crystal  symmetry  case  observed  theory  remark  result
V7Ru  Im-3m  -  -  DFT-LDA  -  atomic volume 12.5 Å³/atom
Ba3NiO4  R-3c  uniaxially strained by +2.4% along [11-20]  -  TASK  -  largest atomic spin magnetic moment 1.434 Bohr magnetons
InGa4P3As2  R3m  under uniaxial strain of +1.5% in the [11-20] direction, other dimensions fixed  -  SevenNet-0+D3(BJ) (machine-learned potential)  -  strain energy 1.614 meV/atom; applied uniaxial stress (σ > 0 for tension) 1.554 GPa
Ta3W5  Im-3m  -  -  PET-OMAD-S (machine-learned potential)  -  atomic volume 16.3 Å³/atom
Ag2HgSnS4  I-42m  -  -  r2SCAN+D3(BJ)-ATM  -  atomic volume 24.4 Å³/atom
YCoSi2  Cmcm  with the lattice vectors of LaCoSi2  -  MS1  -  electronic DOS in a window of about ±0.2 eV centered on the Fermi energy 0.395 states/eV per atom; spin polarization around the Fermi energy 22.25 %; largest atomic spin magnetic moment 0.711 Bohr magnetons
K2CaTiS4  P2/m  -  -  BEEF-vdW  -  lowest zone-center optical phonon frequency (negative if imaginary) -168.2 cm^-1
CsBaBr3  I4/mcm  -  -  DFT (PBEsol)  -  theoretical smallest direct gap 4.212 eV
Hf2S  P63/mmc  biaxial ε_∥ = +1.2%, (10-10) plane  -  hybrid DFT (HSE06)  without LO-TO splitting  ω_max(Γ) 313 cm^-1
MgCdSSe  P3m1  (0001) plane strained biaxially by -1.5%, remaining dimensions unchanged  -  DD-PBE0  -  theoretical smallest direct gap 2.606 eV
L21 LuCu2In  -  -  -  hybrid DFT (HSE06)  -  enthalpy of formation -0.38 eV atom⁻¹
La4Pd2Zn3Ag3  Fmm2  -  -  DFT (r2SCAN)  -  atomic volume 23.5 Å³/atom
Na2Cu2ZrO4  C2/m  -  -  SevenNet-0 (machine-learned potential)  -  compression modulus 77 GPa
BeZn4SeTe4  Imm2  biaxial ε_∥ = +0.75%, (001) plane  -  DFT (r2SCAN)  -  lowest zone-center optical phonon frequency (negative if imaginary) 48.65 cm^-1; average electronic part of the relative permittivity 7.437; long-wavelength refractive index n_∞ averaged over polarisation directions 2.727
double perovskite Cs2NaYI6  -  -  Cs2NaYI6 (P21/c): optical gap 3.65 eV (powder, diffuse reflectance)  HSE12  -  theoretical smallest direct gap 4.563 eV
Ca2Mg4Te3S3  C2/m  -  -  DFT-LDA  -  theoretical band gap 1.34 eV